Q: What does r2SCAN meta-GGA give for TaMoSe4 (P-6m2) (+2% biaxial strain in the (0001) plane)?
A: The density of states N(E) averaged over approximately EF ± 0.2 eV is 0.411 states/eV per atom.

Q: What does GGA-PBEsol give for SnAsGe2 (Pmm2) (at 8 GPa)?
A: The lattice constant a is 5.212 Å, the b is 5.229 Å, the lattice parameter c is 2.799 Å, the density is 7.377 g cm⁻³, the average nearest-neighbor distance ⟨dNN⟩ is 2.680 Å and the shortest Ge–X distance (X in the first shell) is 2.656 Å.

Task: estimate the LDA (VWN) result for wurtzite BeSe (P63mc).
Answer: theoretical lowest direct band-gap energy E_dir 3.883 eV
In experiments on BeSe (zincblende, F-43m), the smallest direct gap is 5.5 eV (direct gap at zone centre).

Task: estimate the DFT-LDA result for WMo3O12 (Pm).
Answer: theoretical lowest direct band-gap energy E_dir 2.210 eV

Q: What does GGA-PBE give for KNbO2S (P4mm)?
A: The Voigt–Reuss–Hill shear modulus is 28.31 GPa, the isotropic Young's modulus in the Voigt–Reuss–Hill (VRH) scheme is 74.08 GPa, the ν (Hill average) is 0.308, the longitudinal acoustic velocity (polycrystalline average) is 5.440 km s⁻¹, the aggregate shear-wave velocity VS is 2.864 km s⁻¹ and the elastic-constant Debye temperature TD is 358.1 K.

Q: What does r2SCAN meta-GGA give for YScGaN3 (P3m1) (on the lattice of YScInN3) (remark: without LO-TO splitting)?
A: The highest phonon wavenumber at q = 0 (without LO–TO splitting) is 570 1/cm.

Task: estimate the DFT-LDA result for Na2Li2TeSe (R3m).
Answer: cell volume per atom 24 Å3/atom

Q: What does GFN1-xTB (tight binding) give for WMoSe4 (Pmmn) (+1% biaxial strain in the (010) plane, other dimensions held)?
A: The hole effective mass mh* harmonically averaged over directions is 1.056 m0, the strain energy is 2.166 meV/atom and the mean biaxial stress (tension positive) is 1.749 GPa.

Q: What does GGA-PBE give for Ge3Si3N8 (C2) (+4.5% shear strain between [010] and [001]) (remark: doubtful)?
A: The hole effective mass mh* harmonically averaged over directions is 1.266 m0.

Q: What does AM05 give for YPtSb (F-43m)?
A: The lowest q = 0 optical phonon frequency ν_opt (minus sign if imaginary) is 131.8 1/cm.

Task: estimate the PET-OMAD-S (machine-learned potential) result for Zr3CN2 (P-3m1).
Answer: single-crystal elastic constant C44 171.8 GPa, ν (Hill average) 0.240, longitudinal acoustic velocity (polycrystalline average) 7.663 km s⁻¹, aggregate shear-wave velocity VS 4.482 km s⁻¹ and elastic-constant Debye temperature TD 644.5 K

Task: estimate the GW (G0W0 from PBE) result for cubic BaZrO3 (Pm-3m) (-0.8% uniaxial strain along [111]).
Answer: theoretical lowest direct band-gap energy E_dir 4.799 eV
As measured, unstrained BaZrO3 (cubic perovskite, Pm-3m) has a smallest direct gap of 5.3 eV (Γ-Γ).

Q: What does GGA-PBEsol give for CaMgAsI (Pmm2)?
A: The formation energy is -0.9 eV per atom.

Task: estimate the r2SCAN meta-GGA result for rock-salt RbF (Fm-3m).
Answer: theoretical lowest direct band-gap energy E_dir 6.530 eV
In experiments on it, the band gap is 10.3 eV (rock salt, mostly low-temperature values).

Task: estimate the PET-OMat-S (machine-learned potential) result for an atomically thin sheet of AlCl3 (+2% biaxial strain in its plane).
Answer: strain energy 5.020 meV/atom and mean in-plane 2D stress (positive = tensile) 0.984 N/m

Q: What does GGA-PBE give for CdHgSeTe (R3m) (at 3 GPa)?
A: The lowest q = 0 optical phonon frequency ν_opt (minus sign if imaginary) is 18.52 1/cm.

Q: What does PBEsol0 give for β-Y2Si2O7 (+2.25% shear strain between [010] and [100]) (remark: doubtful: it includes the strain energy of another functional's geometry)?
A: The strain energy is 1.131 meV/atom.

Task: estimate the PET-MAD-S 1.6+D3(BJ) (machine-learned potential) result for Li3BiSe3 (R3c).
Answer: formation energy -1.0 eV per atom

Task: estimate the r2SCAN meta-GGA result for B2 RuAl (Pm-3m).
Answer: density of states N(E) averaged over approximately EF ± 0.2 eV 0.757 states/eV per atom and temperature of fusion (T_fus) 2615 K
In experiments on it, the melting point is 2306 K.

Task: estimate the r2SCAN+rVV10 result for TiReS3Se (P3m1) (remark: doubtful: it includes the strain energy of another functional's geometry).
Answer: formation energy -0.8 eV per atom

Task: estimate the GGA-PBE result for Pb2TiAsO6 (Fm-3m) (at 4 GPa).
Answer: density of states N(E) averaged over approximately EF ± 0.2 eV 0.162 states/eV per atom

Q: What does RPBE give for YScInN3 (Cmmm) (remark: doubtful)?
A: The hole effective mass mh* harmonically averaged over directions is 0.252 m0.

Task: estimate the MS2 result for Co2NiAl (P-6m2) (remark: doubtful: it includes the strain energy of another functional's geometry).
Answer: formation energy -0.1 eV per atom

Q: What does r2SCAN+SOC give for wurtzite InSb (started as Cmc21) (remark: doubtful)?
A: The Voigt–Reuss–Hill shear modulus is 21.16 GPa, the isotropic Young's modulus in the Voigt–Reuss–Hill (VRH) scheme is 54.58 GPa, the single-crystal elastic constant C11 is 74.28 GPa, the single-crystal elastic constant C12 is 31.95 GPa, the single-crystal elastic constant C13 is 22.17 GPa and the single-crystal elastic constant C33 is 88.47 GPa.
Measurements on InSb (zincblende, F-43m) find a shear modulus of 24.2 GPa (isotropic polycrystal average) and a Young's modulus of 61.9 GPa (isotropic polycrystal average).

Task: estimate the GLLB-SC result for Sr3CdF8 (Pm-3m).
Answer: electron effective mass 0.87 m0

Q: What does GFN1-xTB (tight binding) give for SnSi4C5 (R3m) (+1% biaxial strain in the (10-10) plane)?
A: The cell volume per atom is 12 Å3/atom.

Task: estimate the SevenNet-0 (machine-learned potential) result for Li2NbOsO6 (R3).
Answer: cell volume per atom 11 Å3/atom

Task: estimate the GGA-PBEsol result for TiNbCo4 (Pmma) (+1.6% biaxial strain in the (010) plane).
Answer: cell volume per atom 12 Å3/atom

Task: estimate the GGA-PBEsol result for PtNiSi (F-43m) (at 2.5 GPa).
Answer: cell volume per atom 14 Å3/atom

Q: What does AM05 give for Li2CS3 (P63/mcm)?
A: The lowest q = 0 optical phonon frequency ν_opt (minus sign if imaginary) is 51.57 1/cm.

Q: What does GGA-PBE give for FeCoB (Pbcm) (-0.75% uniaxial strain along [001])?
A: The longest B bond length in the first coordination shell is 2.181 Å and the mean ε_trans is 0.226 %.

Task: estimate the GGA-PBEsol result for HfNbSi2 (Pmmm).
Answer: density of states N(E) averaged over approximately EF ± 0.2 eV 0.545 states/eV per atom and Fermi-surface average of vF 5.290 10⁵ m/s